Calculated properties

[PET-OMAD-S (machine-learned potential)] Pt₅Ag (P4/mmm, no. 123), V_Ag⁰, 24-atom cell, Pt-rich growth conditions: formation energy = 1.5 eV
[BEEF-vdW] CoAl₃(0001) slab (P6₃/mmc, no. 194), 11.2 Å thin film: surface energy = 1.7 J m⁻²
[PBEsol] wolframite-type magnesium molybdate(001) slab (P2/c, no. 13), 9.8 Å thin film: electron affinity (EA) = 4.9 eV
[PET-OMat-S+D3(BJ) (machine-learned potential)] rhombohedral diantimony tritelluride (R3̄m, no. 166), Be_Sb, 1/14 substitution: substitution energy = 0.5 eV
[r²SCAN] MgAg₂TeSe₄(110) slab (Imma, no. 74), 13.9 Å thin film: DOS within ~0.2 eV of E_F = 0.358 states/eV per atom
[PBE0-1/3] Zr₂NiS₄ (Cm, no. 8), Zr_Ni⁰, 35 atoms per supercell: theoretical largest E_g near the Fermi energy = 1.171 eV, theoretical E_LUMO − E_HOMO = 1.171 eV
[BEEF-vdW] Sr₂AgGa₃Ge₄ (P4̄m2, no. 115), Gaᵢ⁰, 30 atoms per supercell: DOS within ~0.4 eV of E_F = 0.307 states/eV per atom
[HSE06] ordered Cd₀.₂₅Zn₀.₇₅Te (P1, no. 1), Al_Cd, 1/4 substitution: theoretical largest E_g near the Fermi energy = 1.879 eV, theoretical E_LUMO − E_HOMO = 0.000 eV
[r2SCAN+SOC] NaSe (P63/mmc) (remark: doubtful: it includes the strain energy of another functional's geometry): enthalpy of formation = -1.0 eV atom⁻¹ [lab value: formation enthalpy = -193.9 kJ/mol (reaction calorimetry in liquid ammonia)]
[PBEsol] ordered LaP₀.₂As₀.₈ (Immm, no. 71): DOS within ~0.2 eV of E_F = 0.118 states/eV per atom, arithmetic mean of the Voigt and Reuss shear moduli = 42.78 GPa, Young's modulus E in the Hill approximation = 107.2 GPa, Poisson's ratio (Voigt–Reuss–Hill average) = 0.253, longitudinal sound speed in the polycrystalline material = 4.626 km/s, transverse sound velocity v_t of the polycrystalline aggregate = 2.659 km/s
[AM05] Hf₄RhZn (P4/mmm, no. 123), Nb_Hf (13-fold site), 1/16 substitution (remark: doubtful: it includes the strain energy of another functional's geometry): substitution energy = 0.6 eV
[LDA] ordered CdS₀.₂Te₀.₈(010) slab (Cm, no. 8), 6.8 Å thin film (remark: doubtful: it includes the strain energy of another functional's geometry): surface energy = 0.4 J m⁻²